DFT results

[HSE06 on r2SCAN geometries] a-In–Ga–Zn–O with cation ratio In:Ga:Zn = 1:3:6, Zn atom (neighbours O at 1.88, 1.94 and 2.04 Å; nearest metal Ga at 3.00 Å; 1.89 Å from the defect) with the most spin in its sphere at an O vacancy (charge +1; the missing O was bonded to 4 Zn; nearest metals Zn at 1.9 Å, Zn at 2.0 Å, Zn at 2.3 Å, Zn at 2.5 Å and Zn at 2.6 Å) (remark: not checked against measurements; a learned potential made the glass; it may ionize in a larger cell; the isotropic part lacks core polarization; this form is never the stable one in HSE06): isotropic part of the ⁶⁷Zn hyperfine interaction = 182 MHz, ⁶⁷Zn hyperfine principal value (smallest in magnitude) = 173 MHz, ⁶⁷Zn hyperfine tensor eigenvalue of second-largest magnitude = 178 MHz, largest-magnitude principal component of the zinc-67 hyperfine interaction = 196 MHz
[r2SCAN] Li₂AuGa in #216: length of lattice vector a = 6.171 angstrom; vs measured: a = 6.188 Å
[r2SCAN+rVV10//rev-vdW-DF2] reaction 1/2 [Cu(iPr-amd)]2(g) + 25/6 [AlH(CH3)2]2(g) → CuAl2(s) + 1/3 Al(iPr-amd)(CH3)2(g) + 2/3 AlH2(iPr-amd)(g) + 16/3 Al(CH3)3(g) + 7/2 H2(g), iPr-amd: N,N'-diisopropylacetamidinate (remark: this method missed its lab check, putting depositions too far uphill): electronic reaction energy ΔE_r = 1.01 eV, free energy change of the reaction at 200 °C, 1 bar of each gas = -2.97 eV, free energy change of the reaction at 300 °C, 1 bar of each gas = -3.72 eV, free energy change of the reaction at 400 °C, 1 bar of each gas = -4.48 eV
[PBEsol on r2SCAN+rVV10 geometries] slab model of the tetragonal HfO₂ (001) surface (P42/nmc, free-standing, 6 cation layers), Miller indices refer to a 3.6 × 3.6 × 5.2 Å cell, 1×2 supercell, clean surfaces (remark: not checked against measurements; it may have no barrier to the lower form; only metastable): surface energy per unit area (mean of both faces) = 1.45 J/m^2, energy measured from that of the bulk P21/c monoclinic structure = 516.9 meV per cation, abs(E_vac(top face) − E_vac(bottom face)) = 0.00 eV
[rev-vdW-DF2] Al(N(CH3)2)(Me-amd) adsorbed on Al/Ni-terminated NiAl(110), Me-amd: N,N'-dimethylacetamidinate: net charge of the adsorbed species by Bader analysis = 0.40 e, work function shift on adsorption at 1 adsorbate per 1.64 nm² = -1.12 eV, wavenumber of the stiffest harmonic adsorbate mode = 3054 1/cm
[HSE06] C in #227, defect pair of the H interstitial and substitutional N (Hᵢ–N_C), charge +1, spin 1/2, about C3v symmetry, nucleus: C with 4 C at 1.51 to 1.55 Å, 4.3 Å from the atom with the most spin, mean of 3 alike: isotropic ¹³C hyperfine coupling constant = 5.29 MHz, ¹³C anisotropic hyperfine parameter b (A∥ = a + 2b) = 0.84 MHz, ∫(ρ↑ − ρ↓) dV over the atom's Voronoi cell = 0.005 electrons, s-orbital spin population in the atom's PAW sphere = 0.001 electrons, p contribution to the site's PAW-sphere spin magnetisation = 0.002 electrons
[LAK on r2SCAN geometries] a-In–Ga–Zn–O with cation ratio In:Ga:Zn = 10:1:1, Zn atom (bonded to 4 O at 1.89 to 2.06 Å), no defects, quench #3 (remark: such values missed their lab check; a learned potential made the glass): zinc-67 quadrupolar coupling C_Q = 22.4 MHz
[ωB97M-V//ωB97X-D3(BJ)] gaseous N2H, name: diazenyl radical (remark: not checked against measurements): vertical detachment energy of the anion (weakly bound fragments) = 0.82 eV
[r2SCAN+rVV10] clean Cu(111), reaction Ru(EtCp)2 → Ru(EtCp)* + EtCp* (Ru(EtCp)2 = bis(ethylcyclopentadienyl)ruthenium) at a full inhibitor layer of trichloro(propyl)silane (bound by Si(nPr)Cl3 → SiC3H7Cl2* + Cl*; 2.0 per nm²), less one molecule per cell,, supercell area of 1.48 nm² (remark: an unconfirmed saddle; the inhibitors move aside, over an unknown barrier): q_Bader of the reacting Ru atom at the transition state = 0.55 e
[PBEsol] Rh2Si in Pnma, randomly placed Rh vacancies, 6.2 per 100 lattice sites, or 9% of the Rh sites (remark: the perfect host distorts too): shortest Si–Si distance = 3.14 angstrom, shortest Si–Rh distance = 2.27 angstrom, shortest Rh–Rh distance = 2.62 angstrom
[rev-vdW-DF2//r2SCAN+rVV10] hydroxylated α-Al2O3(0001), with 15.3 bridging OH per nm², reaction O-H* + W(NtBu)2(NMe2)2 → O-W(NtBu)2(NMe2)* + HNMe2 (first ligand exchange), 1.37 nm² cell (remark: not checked against measurements): adsorption energy before reaction (negative if bound) = -0.83 eV, reaction energy from separated reactants to separated products, best site found = -1.28 eV
[rev-vdW-DF2] CoH(PF₃)₂* dissociation to CoH(PF₃)* + PF₃* on CoSi₂(111)-Si (remark: this method missed its lab check): activation barrier relative to the adsorbed reactant = 0.65 eV
[PBE0-D3(BJ)/SMD//B3LYP-D4] Zr(OH)₃-OSi(OH)₃ + HF₂⁻ reaction in water (Zr–O bond breaking, Zr silicate cluster model), 3 additional explicit water molecules, 1 M etchant, pathway in which the metal first binds the incoming group (remark: this method missed its lab check; the change with temperature is unreliable; the metal has fewer neighbors than in many solids, so may react far more easily than its film; the metal may hold too few waters; ωB97M-V's barriers on metals are below measured ones; forms with a further bridge, which can be much lower, were left out): log10 of the per-bond transition state theory rate in s⁻¹ at 80 °C in 1 M etchant = 5.8
[rev-vdW-DF2] the reaction CH3O* → HCHO* + H* on N/Ti-terminated TiN(100): stretched C-H bond length in the TS geometry (bond breaking) = 1.61 angstrom, transition-state imaginary-mode wavenumber with immobile slab atoms, sign dropped = 400 1/cm, q_Bader(ads) at the TS = -0.59 e, zero-point energy contribution to the forward activation barrier = -0.12 eV
[RPBE//rev-vdW-DF2] *CH₃CH(CH₃)CH₂CH(CH₃)CH₃ → *CH₃CH(CH₃)CH₂C(CH₃)CH₃ + *H over Ru(0001) (remark: not checked against measurements): ΔE_r (each adsorbed species calculated separately) = 0.68 eV
[transition-state theory on rev-vdW-DF2//r2SCAN+rVV10 (no better than guessing on published processes)] clean Mo(110) vs. amorphous Al₂O₃ with 7.2 OH/nm², initial uptake of GaCl3 with no inhibitor, under 10 Pa of precursor (remark: this method missed its lab check on sticking probabilities; first steps on ideal surfaces, not a film's selectivity; one patch of a glass that a learned potential made; the limits are for a further step that takes 1 s or no time; the slab has a lower form; this approach missed its lab check on selectivity; uptake on Al2O3 may be too high; uptake on Mo(110) may be too high): lower estimate of log10 of the relative uptake rate, Mo(110) vs. Al₂O₃, at T = 350 °C = 0.0, upper limit of log10 of the uptake rate on Mo(110) over that on Al₂O₃ at 350 °C = 1.3